Calculated properties

crystal & symmetry & case & functional & remark & result & experiment \\
\hline
orthorhombic As1 Be1 Ge1 P1 & I2$_{1}$2$_{1}$2$_{1}$ & - & r2SCAN & - & transverse sound velocity v$_{t}$ of the polycrystalline aggregate 3.907 km/s; Θ$_{D}$ (elastic) 484.4 K & - \\
Be3MgSeTe3 & R3m & -0.8% uniaxial strain along [0001] & HSE06 & - & wavenumber of the lowest-lying optical phonon at the Brillouin zone centre (negative if imaginary) 38.45 cm⁻¹ & - \\
tetragonal Ta1 Zr1 & P4/nmm & - & PBEsol & - & product of resistivity and electron mean free path, averaged over directions 6.804 10⁻¹⁶ Ω m²; ρ$_{0λ}$ within the basal plane 5.762 10⁻¹⁶ Ω m²; (ρλ)_c 10.66 10⁻¹⁶ Ω m²; Poisson's ratio from the Hill-averaged bulk and shear moduli 0.335; longitudinal sound velocity v$_{l}$ (polycrystalline) 4.112 km/s; transverse sound velocity v$_{t}$ of the polycrystalline aggregate 2.048 km/s & - \\
Sc3Hf2AlRh6 & Immm & - & HSE06 & - & atomic volume 16 Å3/atom & - \\
Be2CdZn2S5 & R3m & on the lattice of Be2CdZn2Se5 & r2SCAN & - & computed band gap E$_{g}$ 2.2 eV & - \\
HfIr3 & Pm-3m & at 2 GPa & PBEsol & - & computed band gap E$_{g}$ 0.0 eV & - \\
monoclinic Br1 Ca4 I1 S1 Te1 & P2/m & - & optPBE-vdW & - & atomic volume 30 Å3/atom & - \\
BaS3 & P-421m & +1% biaxial strain in the (001) plane & PBEsol & - & atomic volume 24 Å3/atom & unstrained BaS3 (P21212): volume = 24.16 Å³/atom (diffraction) \\
Ca2RhNi2 & Immm & - & PET-OMat-S (machine-learned potential) & - & ΔE$_{f}$ -0.3 eV per atom & - \\
CaLu2O4 & Cmcm & - & PBEsol & - & static ε$_{r}$ 22 & - \\
Ba2AuTlO4 & P4/mmm & on the lattice of Ba2AuInO4 & r2SCAN & - & average nearest-neighbour interatomic distance 2.231 Å; average nearest-neighbor distance at the 6-coordinate Tl site 2.155 Å & - \\
tetragonal B1 In3 P4 & P$\bar{4}$m2 & - & GFN1-xTB (tight binding) & - & atomic volume 23 Å3/atom & - \\
tetragonal Ca1 Ga2 Te4 & P$\bar{4}$2m & - & PBEsol & - & wavenumber of the lowest-lying optical phonon at the Brillouin zone centre (negative if imaginary) 39.48 cm⁻¹ & - \\
trigonal Ca1 Cu2 Te2 & P$\bar{3}$m1 & - & BEEF-vdW & - & hole effective mass (harmonic mean over directions) 0.243 mₑ & - \\
cubic Ir2 Sc1 Zr1 & Fm$\bar{3}$m & - & PBEsol & without LO-TO splitting & highest phonon wavenumber at q = 0 (without LO–TO splitting) 257 cm⁻¹ & - \\
tetragonal Mg1 P2 & I4$_{1}$22 & - & r2SCAN & - & ρ$_{calc}$ 2.225 g/cc; average nearest-neighbour interatomic distance 2.336 Å; a-axis length 7.669 Å; lattice parameter c 4.377 Å; average nearest-neighbor distance at the 4-coordinate P site 2.398 Å & - \\
orthorhombic ordered Ga$_{0.5}$Al$_{0.5}$Sb & Pmm2 & - & HSE06 & - & computed lowest direct bandgap 1.338 eV & - \\
orthorhombic Nb1 Pt2 & Cmcm & - & HSE06 & - & wavenumber of the lowest-lying optical phonon at the Brillouin zone centre (negative if imaginary) 36.92 cm⁻¹ & - \\
orthorhombic Nb11 Os1 & Immm & - & r2SCAN & - & a-axis length 4.640 Å; unit cell dimension b 6.566 Å; lattice parameter c 13.83 Å; ρ$_{calc}$ 9.553 g/cc; average nearest-neighbour interatomic distance 2.801 Å; shortest bond length from Os to its first coordination sphere 2.781 Å & - \\
ilmenite-type magnesium metagermanate & R$\bar{3}$ & ε_[0001] = +1%, uniaxial & PET-OMat-S (machine-learned potential) & - & elastic strain energy 0.781 meV atom⁻¹; uniaxial stress σ (positive in tension) 2.476 GPa & - \\
monoclinic Rh1 V4 & C2/m & - & r2SCAN & without LO-TO splitting & highest phonon wavenumber at q = 0 (without LO–TO splitting) 306 cm⁻¹ & - \\
MoNi2Zn & P4/mmm & - & PBEsol & without LO-TO splitting & highest phonon wavenumber at q = 0 (without LO–TO splitting) 270 cm⁻¹ & - \\
Cd3N2 & C2/m & - & PET-MAD-S 1.6 (machine-learned potential) & without LO-TO splitting & highest phonon wavenumber at q = 0 (without LO–TO splitting) 481 cm⁻¹ & - \\
tetragonal Al1 Ge1 Sr1 Zn2 & I4mm & - & PBEsol+D3(BJ) & - & atomic volume 19 Å3/atom & - \\